Calculated properties

compound; space group; theory; result; experimental value
BaGa2Ge2O8; C2/c, no. 15; r²SCAN; volume 15.8 Å³/atom; volume 15.65 Å³/atom (diffraction)
TlMoH2Cl8; P-1; r2SCAN+U+rVV10; mean electron mass 2.00 m_e; -
Sr2GaSbTe5; Cmc21, no. 36; r2SCAN+rVV10 shifted to the HSE06 gap; "calculated onset above band gap 0.56 eV; onset of direct absorption at 10 per μm 2.03 eV; direct absorption at 589 nm 13 per μm; efficiency of an ideal solar cell 0.5 μm thick by direct absorption 17.0 %"; -
TaFe6P4; P-6m2; r²SCAN; "plasma frequency 1.00 eV; rms Fermi velocity 0.92 ×10⁵ m/s; resistivity times mean free path 48.9 ×10⁻¹⁶ Ω m²; lowest plasma frequency 0.95 eV; highest plasma frequency 1.03 eV; resistivity times mean free path along best axis 47.7 ×10⁻¹⁶ Ω m²"; -